Crystal, Space group, System, Method, Result
HgSiF6, R-3, -, r2SCAN+rVV10, formation energy -2.78 eV/atom
(20-1)-oriented CaV2O6 surface, C2/m, -, DFT (r2SCAN), adsorption energy of H2O -0.98 eV
wollastonite-type CaGeO3, -, -, "a hybrid's calculation of manganese's light (HSE06 ΔSCF on r2SCAN+U's structure, scaled to measurement)", energy of Mn²⁺'s emission 1.987 eV
MgGa2GeN4, Pmn21, -, hybrid DFT (HSE06), magnetic moment 0.00 μB/atom
LiSr2Ge2, P4/mbm, -, DFT (r2SCAN), volume 28.5 Å³/atom
(10-1)-oriented Hf5ZrN3 surface, C2/m, -, DFT (r2SCAN), surface energy 2.34 J/m2
AgBiOTe, P4/nmm, -, hybrid DFT (HSE06), computed least direct gap 1.04 eV
(10-10)-oriented Zr2TiN surface, P6_3/mmc, slab: large, RPBE, adsorption energy of H by RPBE -1.18 eV; adsorption energy of OH by RPBE -2.338 eV; adsorption energy of H less that of OH by RPBE 1.15 eV
Ba2Nb15O32, R-3, (0001) surface, RPBE, adsorption energy of H by RPBE -0.99 eV; adsorption energy of S by RPBE -1.66 eV; adsorption energy of H less that of S by RPBE 0.67 eV
La3InTe6, Pnnm, -, DFT (r2SCAN), volume 33.7 Å³/atom
RbGdHgSe3, Cmcm, -, DFT (r2SCAN), density 6.14 g/cm³; energy above competing phases 3 meV/atom; cohesive energy 3.55 eV/atom
PdSe2O5, C2/c, -, r2SCAN+rVV10, magnetic moment 0.00 μB/atom